crystal	space group	case	theory	atomic volume [Å³/atom]	measured
C10 Cl4 N4 S4	P21/c	-	rVV10	16.7	-
Co3 Mo1 Ru1 Ti1	R3m	-	MACE-MPA-0 (machine-learned potential)	12.9	-
Al3 As6 Ga4 Sb1	R3m	-	PBEsol	23.7	-
AuS	P21/c	-	BEEF-vdW	21.8	-
rhombohedral LaGaO3	-	-	HSE06	11.8	volume = 11.91 Å³/atom (diffraction)
ZrIr2SiGe	I4mm	-4.5% uniaxial strain along [001]	PET-MAD-S 1.6 (machine-learned potential)	15.8	-
Cu2 Pb1 Se1 Te2	Cmc21	-	SevenNet-0 (machine-learned potential)	29.0	-
Cd1 Li2 S4 Sn1	I-42m	-	r2SCANh	22.6	Cd1 Li2 S4 Sn1 (Pmn21): volume = 22.48 Å³/atom (296 K, diffraction)